First-principles data

When zinc-blende InAs (F-43m) (+3% biaxial strain in the (110) plane) is calculated with AM05, the energy relative to the unstrained cell is 16.40 meV/atom and the mean in-plane stress, positive in tension is 2.926 GPa.

When ZrSnS$_4$ (P3m1, #156) ([1-100]–[0001] shear strain: +4.5%) is calculated with LDA, the energy relative to the unstrained cell is 0.921 meV/atom and the shear stress is 0.202 GPa.

When NbNiSi (F-43m, #216) (at a pressure of 3 GPa) is calculated with LDA, the density of states within about 0.2 eV of the Fermi level is 0.882 states/eV per atom and the mean Fermi velocity is 3.283 10⁵ m/s.

We ran GGA-PBE on Cu$_2$SnGeO$_6$ (R3, #146) and found that its density of states within about 0.2 eV of the Fermi level is 0.600 states/eV per atom, its spin polarisation near the Fermi level is -99.90 % and its largest spin moment on one atom is 0.645 μB.

When InGa2N3 (P3m1) is calculated with GGA-PBEsol, the elastic Debye temperature is 500.2 K.

We ran HSE06@PBE on Na$_2$TaNbO$_6$ (Pmm2, #25) (at a pressure of 9 GPa) and found that its computed smallest direct gap is 4.113 eV.

We ran PW91 on SrZrO3 (P4mm) (remark: doubtful: it includes the strain energy of another functional's geometry) and found that its energy relative to the Amm2 structure is -0.76 meV/atom.

When Mg$_3$CdN$_2$I$_2$ (Cmm2, #35) is calculated with PW91, the electron effective mass is 0.27 electron masses.

We ran r²SCAN on A15 V$_3$As (Pm-3n, #223) (ε$_{biax}$ = +1% in the (110) plane) (remark: without LO-TO splitting) and found that its highest zone-center phonon is 315 cm⁻¹.

We ran PBEsol+D3 on Sb$_2$SSeI$_2$ (Pmn2$_1$, #31) and found that its computed band gap is 1.3 eV.

We ran r²SCAN+D3(BJ) on Au2ScGaS4 (P-3m1) and found that its computed band gap is 1.2 eV.

We ran LDA on CuAu-ordered copper indium disulfide (at a pressure of 2 GPa) and found that its bulk modulus is 91 GPa. As measured, CuInS2 (I-42d) at ambient pressure has a bulk modulus of 75 GPa.

We ran PET-OMat-S (machine-learned potential) on Sc$_2$MoN$_2$O$_2$ (P-6m2, #187) (remark: without LO-TO splitting) and found that its highest zone-center phonon is 642 cm⁻¹.

When Mg2Pb (Fm-3m) (-1.5% uniaxial strain along [001]) is calculated with GGA-PBEsol, the density of states within about 0.2 eV of the Fermi level is 0.098 states/eV per atom, the energy relative to the unstrained cell is 0.817 meV/atom and the uniaxial stress, positive in tension is -0.712 GPa.

We ran Tersoff (force field) on wurtzite beryllium monoxide (P6$_3$mc, #186) ((10-10)-plane biaxial strain: +2.4%, cell clamped out of plane) and found that its lowest optical phonon at the zone centre (negative if imaginary) is 394.9 cm⁻¹.

We ran PBE+D3(BJ) on Hg6SeSTe4 (C222) and found that its volume is 33 Å³ per atom.

We ran GGA-PBEsol on NbMo$_2$CN$_2$ (P-6m2, #187) (ε$_{biax}$ = +0.5% in the (11-20) plane) and found that its density of states within about 0.2 eV of the Fermi level is 0.296 states/eV per atom, its energy relative to the unstrained cell is 1.239 meV/atom and its mean in-plane stress, positive in tension is 4.064 GPa.

When Pb$_4$C$_3$Ge (P-4m2, #115) (ε$_{biax}$ = -2% in the (001) plane) is calculated with GGA-PBEsol, the volume is 21 Å³ per atom.

We ran GGA-PBE on AsTe (Fm-3m, #225) (uniaxial [111] strain of +1.6%) and found that its lowest optical phonon at the zone centre (negative if imaginary) is 133.3 cm⁻¹.

We ran PBE+U on Gd$_2$SnGe$_6$ (C2/m, #12) and found that its lattice constant a is 8.976 Å, its lattice constant b is 8.947 Å, its lattice constant c is 10.50 Å and its β of the conventional cell is 103.5 °.

We ran GGA-PBEsol on Mo$_3$IrCuAl$_3$ (P3m1, #156) (ε$_{biax}$ = -2% in the (0001) plane) and found that its lattice constant a is 4.160 Å, its lattice constant c is 8.025 Å, its density is 8.625 g/cm³, its mean distance to the nearest neighbour is 2.537 Å, its shortest distance from Al to its first shell of neighbours is 2.512 Å and its longest distance from Al to its first shell of neighbours is 3.107 Å.

We ran GGA-PBE on Mg$_5$HgO$_6$ (P2/m, #10) and found that its density is 5.466 g/cm³, its mean distance to the nearest neighbour is 2.136 Å, its lattice constant a is 5.375 Å, its lattice constant b is 3.088 Å, its lattice constant c is 7.654 Å and its β of the conventional cell is 90.41 °.

We ran PBE+D3(BJ) on Nb$_2$S$_3$Te (Pmn2$_1$, #31) and found that its density is 5.506 g/cm³, its mean distance to the nearest neighbour is 2.513 Å, its lattice constant a is 3.284 Å, its lattice constant b is 5.894 Å, its lattice constant c is 12.76 Å and its mean distance from the Nb site to its 6 nearest neighbours is 2.557 Å.

We ran optB88-vdW on rhombohedral molybdenum(IV) sulfide (at a pressure of 6 GPa) and found that its lowest optical phonon at the zone centre (negative if imaginary) is 288.3 cm⁻¹.